Simulation summary

With HSE06 hybrid DFT, we obtain for SrZn2N2 [P-3m1] a formation energy per atom of -0.29 eV/atom.
With r2SCAN meta-GGA, we obtain for Mg₃NbN₃F [Pm3̄m] a net magnetic moment μ of 0.00 μ_B/atom.
Calculations on Mg4B7F [P-3m1] with r2SCAN meta-GGA yield a formation energy per atom of -0.61 eV/atom.
Calculations on the (011) surface of TlGa2I3 [P21/m] with r²SCAN+rVV10 yield a surface formation energy of 0.24 J/m^2.
With G0W0@r²SCAN, we obtain for NaBa₃Ca₃ intermetallic [I4mm] (start: r²SCAN) an inelastic lifetime τ of 2 eV electrons in the G0W0 approximation of 2.4 fs, an inelastic mean free path of electrons at 2 eV from one-shot GW of 0.5 nm, a quasihole lifetime at 2 eV from one-shot GW of 1.2 fs, a hole λ_inel (2 eV, G₀W₀) of 0.7 nm and an inelastic mean free path of electrons at 5 eV from one-shot GW of 0.2 nm.
With optB86b-vdW, we obtain for ReF4 [I4/mmm] a volumetric mass density of 7.03 g/cm^3 and a decomposition energy (negative if stable) of 235 meV/atom. Experiment gives ReF4 (phase not stated) a density of 7.49 g/cm³.
With r2SCAN meta-GGA, we obtain for the (100) face of gallium telluride Ga₂Te [P4₂/ncm] a surface formation energy of 0.62 J/m^2.
With r2SCAN meta-GGA, we obtain for the strontium gold scandium oxide Sr₂AuScO₄ [Pbcn] a compression modulus of 91 GPa.
With r²SCAN, with independent particles, we obtain for the calcium indium oxide Ca₄In₂O [I4₁/amd] a film k at 193 nm of 1.50, a film refractive index at 193 nm of 1.02 and a thickness needed to block 193 nm light to OD 3 of 75 nm.
Calculations on iron disilicide (101) [Cmce] (nonmagnetic calculation) with r2SCAN meta-GGA yield a vacuum work function of 4.91 eV. Experiment gives FeSi2 (Cmce) a work function of 4.7 eV (film, ultraviolet photoelectron spectroscopy).
Calculations on the (010) face of lithium palladium hydride LiPd₃H₄ [Pbam] with DFT (PBEsol) yield a vacuum work function of 4.14 eV.
Calculations on ordered Hf₀.₂₅Ti₀.₇₅N [Pm3̄m] with r2SCAN meta-GGA yield a net magnetic moment μ of 0.00 μ_B/atom.
Calculations on Ni3Ge2 [Pmmn] with r2SCAN meta-GGA yield a frequency shift per unit pressure of the highest Gamma-point phonon of 3.89 cm⁻¹ per GPa, a Grüneisen parameter γ of the highest Γ-point mode of 2.13, a Raman pressure coefficient ∂ω/∂p (highest-frequency Raman line) of 3.89 cm⁻¹ per GPa, a min. mode Gruneisen parameter at Γ (wavenumbers over 50 cm⁻¹) of 0.18, a bulk modulus B under hydrostatic conditions of 174 GPa and a highest Γ-point phonon frequency without LO–TO splitting of 319 cm-1.
Calculations on DyPtAl intermetallic [Pnma] with r2SCAN meta-GGA yield a formation energy per atom of -1.26 eV/atom.
Calculations on Li₅RhIr₄ intermetallic [P6̄m2] with r²SCAN+rVV10 yield an average volume per atom of 13.1 Å^3/atom.
With r²SCAN+DMFT at 600 K with a fixed double counting, we obtain for MnIr4Ga6Ge2 [I4122] (double counting: fixed, bands: r2scan, kelvin: 600) a relative change in resistivity for a tenfold reduction in the assumed scattering rate of 30 % and a paramagnetic-state electron thermal conductivity at 600 K from dynamical mean-field theory of 3.6 W m⁻¹ K⁻¹.